DFT results

| crystal | space group | functional | volume [Å³ per atom] | measured |
|---|---|---|---|---|
| InTi2O5 | P2/m | revTPSS | 13.3 | - |
| Cd2MgAs2 | I4_1/acd, #142 | r²SCAN+rVV10 | 24.7 | - |
| Pd2Rh2SrBa4Ge4H5F | Imm2, #44 | PBEsol | 19.5 | - |
| wurtzite indium monoarsenide | - | r²SCAN+rVV10 | 28.1 | InAs (F-43m): volume 27.79 Å³/atom (diffraction) |
| CsTaTe3 | P63/mmc | r²SCAN+rVV10 | 35.6 | - |
| CsLa2Ag3Te5 | Cmcm | r²SCAN+rVV10 | 32.8 | - |
| PdS2Cl6 | P-1, #2 | rev-vdW-DF2 | 25.2 | - |
| L12 lanthanum tristannide | Pm-3m, #221 | r2SCAN | 27.6 | volume 27.34 Å³/atom (diffraction) |
| TaAgS2 | P6_3/mmc, #194 | r²SCAN+rVV10 | 18.7 | - |
| SnNb2O6 (tin niobate) | Pmm2, #25 | r2SCAN | 14.2 | SnNb2O6 (C2/c): volume 12.87 Å³/atom (diffraction) |
| TaInS2 | P-6m2, #187 | r2SCAN | 20.9 | - |
| Mg30CdZnO32 | P4/mmm | HSE06 | 9.4 | - |